Calculated properties

SrLa2Se4 in I-42d, (112) slab | r²SCAN+rVV10 | surface energy 0.8 J/m^2
Rh2TaGa in I4/mmm, (112) slab | r2SCAN | electron work function 4.5 eV
Cu2As in P4/nmm, (201) slab | r2SCAN | electron work function 5.0 eV
TlTaSe3 in Pnma | the study of doping limits (r²SCAN, against HSE06's band edges) | n-type pinning energy below the CBM -0.09 eV
Hf7SiO16 in P1, bismuth-for-hafnium substitution | r²SCAN, against HSE06's band edges | donor CTL below the CB minimum 4.29 eV | E_A − E_V 1.82 eV | deepest defect transition level, from the nearer of the VBM and CBM 1.82 eV
Zn3BeSe4 in P-43m | a hybrid's calculation of manganese's light (HSE06 ΔSCF on r²SCAN+U's structure, scaled to measurement) | photon energy of Mn(II) emission 2.077 eV
RhIr4 in I4/m, (110) slab | r²SCAN+rVV10 | electron work function 4.9 eV
Hf2Co2Zn in P4/mbm | r2SCAN | shear modulus of elasticity 60 GPa | Young's modulus 156 GPa
Mg2PtSn in P6_3/mmc | r2SCAN | density 7.72 g/cm³ | energy above the lowest-energy combination of other phases 20 meV atom⁻¹ | E_coh 3.69 eV/atom | electronic DOS g(E_F) 0.18 per eV per atom
SnAs3 in R-3m, (10-11) slab | r²SCAN+rVV10 | surface energy 0.6 J/m^2
dimolybdenum nitride (Mo2N) in I4_1/amd, (001) slab | the study of adsorption in the RPA (on RPBE's orbitals and structures) | RPA energy of atop CO relative to its most stable non-atop site -0.24 eV
AuGeTe in Pmn2_1 | r²SCAN+D4 | shear modulus of elasticity 14 GPa | Young's modulus 38 GPa
HoRhO3 in Pnma | r2SCAN | density 9.30 g/cm³ | energy above the lowest-energy combination of other phases -48 meV atom⁻¹
NaYTe4 in P4/nbm | r2SCAN | V/N 31 Å3/atom
AgPd2PtS4 in P4_2/m, (100) slab | r2SCAN | surface energy 0.9 J/m^2
Al31Ge16AsTe16 in P2 | r2SCAN | magnetic moment 0.0 μB per atom
GaPSe2S2 in C2 | HSE06+D3 | magnetic moment 0.0 μB per atom
Ag2CuSbS4 in I-42m, (111) surface | r²SCAN+rVV10 | surface energy 0.5 J/m^2
SrEr2Se4 in P2/m | HSE06 (remark: 4f levels left out) | calculated minimum vertical gap between the valence and conduction bands 1.99 eV | calculated energy gap including spin-orbit interaction 1.87 eV
Nb2Cu in Fmmm | PBEsol | V/N 16 Å3/atom
LiBa4B3N6 in Im-3m | r2SCAN | E_f -1.2 eV/atom
alpha-divanadium carbide, (110) slab | r2SCAN | electron work function 3.1 eV
Heusler alloy Ru2TiGe, (110) slab | r²SCAN+rVV10 | surface energy 2.8 J/m^2
CrTi7S24 in Cm | r²SCAN+rVV10 (remark: the magnetic order is undecided) | maximum local magnetic moment 2.27 Bohr magnetons | magnetisation μ_0M 0.04 T | energetic preference for ferromagnetism over the lowest-lying alternative ordering -2 meV per magnetic atom